DFT results

DD-RSH-CAM predicts that At1 Co1 O6 Sr1 (P312) has a calculated largest E_g near the Fermi energy of 3.689 eV and a calculated highest occupied to lowest unoccupied eigenvalue gap of 3.689 eV. GW (G0W0@r2SCAN) predicts that the Hg_Tl defect in Br1 Tl1 (P6_3/mmc) (on 1 of 18 sublattice sites) (remark: doubtful) has a calculated largest E_g near the Fermi energy of 1.461 eV. When undoped Br1 Tl1 (CsCl type, Pm-3m) is measured, the band gap is 2.68 eV (indirect). r2SCANh predicts that the Ta_Hg defect in stannite-type Cu2HgSiTe4 (on 1 of 5 sublattice sites) (remark: doubtful) has a calculated largest E_g near the Fermi energy of 0.345 eV and a calculated highest occupied to lowest unoccupied eigenvalue gap of 0.345 eV. hybrid DFT (HSE06) predicts that the neutral Te_Se defect in a sheet of Sb2 Se1 Te2 (supercell size: 20 atoms) has a calculated largest E_g near the Fermi energy of 0.985 eV and a calculated highest occupied to lowest unoccupied eigenvalue gap of 0.985 eV. DD-r2SCANH predicts that ZrSe2Br2 (P-1) has a calculated largest E_g near the Fermi energy of 2.554 eV and a calculated highest occupied to lowest unoccupied eigenvalue gap of 2.554 eV. r2SCAN+SOC predicts that Be2 Cd2 S7 Zn3 (Cm) has a calculated largest E_g near the Fermi energy of 2.615 eV and a calculated highest occupied to lowest unoccupied eigenvalue gap of 2.615 eV. PBE0 gives the neutral Cu_i defect in Ag1 F6 Ti1 (P-1) (supercell size: 32 atoms) (remark: doubtful) a calculated largest E_g near the Fermi energy of 2.022 eV and a net spin magnetization integrated over the cell of 1 Bohr magnetons. HSE12s predicts that Si substituting for Ni in BaNiO2 (Cmcm) (1 in 8) has a calculated largest E_g near the Fermi energy of 2.559 eV, a calculated highest occupied to lowest unoccupied eigenvalue gap of 2.559 eV, a net spin magnetization integrated over the cell of 2 Bohr magnetons and a largest local magnetic moment (spin contribution) of 1.224 Bohr magnetons. DFT-PBEsol predicts that Nb substituting for Ga in Ga2Te5 (I4/m) (25% Nb) (remark: doubtful: the moment doesn't fit the electron count, so bands are partly filled on this k-mesh) has a calculated largest E_g near the Fermi energy of 0.213 eV. In experiments on Ga2Te5 (I4/m), the smallest direct gap is 1.36 eV (film, optical absorption corrected for scattering). r2SCAN+D3(BJ)-ATM predicts that the neutral V_O defect in In1 O4 P1 (I4_1/amd) (supercell size: 36 atoms) has a calculated largest E_g near the Fermi energy of 2.823 eV and a calculated highest occupied to lowest unoccupied eigenvalue gap of 2.823 eV. In experiments on undoped In1 O4 P1 (Cmcm), the band gap is 3.8 eV. DFT (r2SCAN) gives Cu4TiTe4 (I-42m) a calculated largest E_g near the Fermi energy of 1.071 eV and a calculated highest occupied to lowest unoccupied eigenvalue gap of 1.071 eV. DFT-PBEsol gives a neutral Na vacancy (4-fold site) in Na2CaP2O7 (P-1) (48-atom cell) a calculated largest E_g near the Fermi energy of 5.127 eV and a calculated highest occupied to lowest unoccupied eigenvalue gap of 0.000 eV. hybrid DFT (HSE06) predicts that the Pt_Nb defect in cubic pyrochlore Ca2Nb2O7 (on 1 of 8 sublattice sites) has a calculated largest E_g near the Fermi energy of 2.548 eV, a calculated highest occupied to lowest unoccupied eigenvalue gap of 0.000 eV, a net spin magnetization integrated over the cell of 1 Bohr magnetons and a largest local magnetic moment (spin contribution) of 0.246 Bohr magnetons. When undoped Ca2Nb2O7 (phase not stated) is measured, the band gap is 4.3 eV (powder). hybrid DFT (HSE06) predicts that the Ga_Zn defect (site 5 of 7) in ordered Cd0.125Zn0.875Te (P3m1) (on 1 of 21 sublattice sites) (remark: doubtful: the run may have ended in a false, metastable or unconverged electronic or spin state) has a calculated largest E_g near the Fermi energy of 1.052 eV, a calculated highest occupied to lowest unoccupied eigenvalue gap of 0.000 eV, a net spin magnetization integrated over the cell of 0.500 Bohr magnetons and a largest local magnetic moment (spin contribution) of 0.127 Bohr magnetons. DFT-PBEsol predicts that the neutral Cs_i defect in As1 Cs2 Te3 (P2_1/c) (supercell size: 24 atoms) has a calculated largest E_g near the Fermi energy of 0.514 eV and a calculated highest occupied to lowest unoccupied eigenvalue gap of 0.000 eV. HSE12s predicts that the Te_As defect in a sheet of As1 P3 (on 1 of 12 sublattice sites) has a calculated largest E_g near the Fermi energy of 1.314 eV, a calculated highest occupied to lowest unoccupied eigenvalue gap of 1.314 eV, a net spin magnetization integrated over the cell of 1 Bohr magnetons and a largest local magnetic moment (spin contribution) of 0.352 Bohr magnetons. hybrid DFT (HSE06) predicts that the Ge_Sb defect in ordered AlAs0.75Sb0.25 (I2_12_12_1) (on 1 of 4 sublattice sites) has a calculated largest E_g near the Fermi energy of 1.570 eV and a calculated highest occupied to lowest unoccupied eigenvalue gap of 0.000 eV. hybrid DFT (HSE06) gives the neutral V_In defect (site 2 of 3) in As2 In3 P1 (P2_1) (supercell size: 24 atoms) a calculated largest E_g near the Fermi energy of 0.649 eV and a calculated highest occupied to lowest unoccupied eigenvalue gap of 0.000 eV. When undoped As2 In3 P1 (alloy, F-43m) is measured, the band gap is 0.7 eV (0 K, transmission edge and photoluminescence). r2SCAN+rVV10 predicts that the Pb_Ga defect in spinel ZnGa2O4 (on 1 of 8 sublattice sites) has a calculated largest E_g near the Fermi energy of 1.808 eV and a calculated highest occupied to lowest unoccupied eigenvalue gap of 0.000 eV. PBEsol+D3(BJ) predicts that Se1 Zn1 has a calculated largest E_g near the Fermi energy of 1.369 eV and a calculated highest occupied to lowest unoccupied eigenvalue gap of 1.369 eV. Experimentally, it has a band gap of 2.71 eV (298 K). r2SCAN0 gives a neutral O interstitial in Si7CGe6 (R3) (28-atom cell) (remark: doubtful) a calculated largest E_g near the Fermi energy of 1.920 eV. GW (G0W0@r2SCAN) gives ZrSiO4 (I41/amd) a calculated largest E_g near the Fermi energy of 6.875 eV and a calculated highest occupied to lowest unoccupied eigenvalue gap of 6.875 eV. Measurements on ZrSiO4 (I41/amd) find a band gap of 6.5 eV (body-centred tetragonal, approximate). HSE03 predicts that InGa7P7As (Cm) has a calculated largest E_g near the Fermi energy of 1.995 eV and a calculated highest occupied to lowest unoccupied eigenvalue gap of 1.995 eV. hybrid DFT (HSE06) predicts that Pb7 Se2 Te5 (P-1) has a calculated largest E_g near the Fermi energy of 1.081 eV and a calculated highest occupied to lowest unoccupied eigenvalue gap of 1.081 eV. r2SCAN+rVV10 gives the Se_Te defect in Ba1 Li2 Si1 Te4 (I-42m) (on 1 of 16 sublattice sites) a calculated largest E_g near the Fermi energy of 1.040 eV and a calculated highest occupied to lowest unoccupied eigenvalue gap of 1.040 eV. r2SCAN0 predicts that the Te_S defect in Ga1 P1 S1 Se3 (P1) (on 1 of 6 sublattice sites) has a calculated largest E_g near the Fermi energy of 3.239 eV and a calculated highest occupied to lowest unoccupied eigenvalue gap of 3.239 eV. hybrid DFT (HSE06) gives the O_N defect (site 3 of 3) in ordered In0.6Ga0.4N (Imm2) (on 1 of 15 sublattice sites) a calculated largest E_g near the Fermi energy of 0.823 eV and a calculated highest occupied to lowest unoccupied eigenvalue gap of 0.000 eV. PBEsol+D3 predicts that Cl6 K1 Na1 Sn2 (R3) has a calculated largest E_g near the Fermi energy of 3.181 eV and a calculated highest occupied to lowest unoccupied eigenvalue gap of 3.181 eV. DFT (LDA) predicts that Co1 La2 Mg1 O6 (R-3) has a calculated largest E_g near the Fermi energy of 0.869 eV and a calculated highest occupied to lowest unoccupied eigenvalue gap of 0.000 eV. hybrid DFT (HSE06) predicts that P substituting for O (4-fold site) in La2Ni2O5 (C2/c) (1 in 20) (remark: doubtful: the run may have ended in a false, metastable or unconverged electronic or spin state) has a calculated largest E_g near the Fermi energy of 1.707 eV and a calculated highest occupied to lowest unoccupied eigenvalue gap of 1.707 eV. hybrid DFT (HSE06) predicts that Cd1 Cl3 K1 (Imma) has a calculated largest E_g near the Fermi energy of 3.691 eV and a calculated highest occupied to lowest unoccupied eigenvalue gap of 3.691 eV. RS-DDH gives the neutral V_S defect in Li5 P1 S1 (P4/mmm) (supercell size: 56 atoms) a calculated largest E_g near the Fermi energy of 2.186 eV and a calculated highest occupied to lowest unoccupied eigenvalue gap of 2.186 eV.